Computed values

compound & symmetry & case & functional & volume [Å³ per atom] & experiment \\
\hline
Fe2CoNi & No. 123 & (001)-plane biaxial strain: -1% & PBEsol & 11 & - \\
Ru2RhNi & No. 156 & - & PBE & 13 & - \\
ordered W0.25Mo0.75Te2 & No. 187 & - & rVV10 & 27 & - \\
TiO2-II & - & - & LDA & 10 & TiO2 (P42/mnm): volume 10.40 Å³/atom (diffraction) \\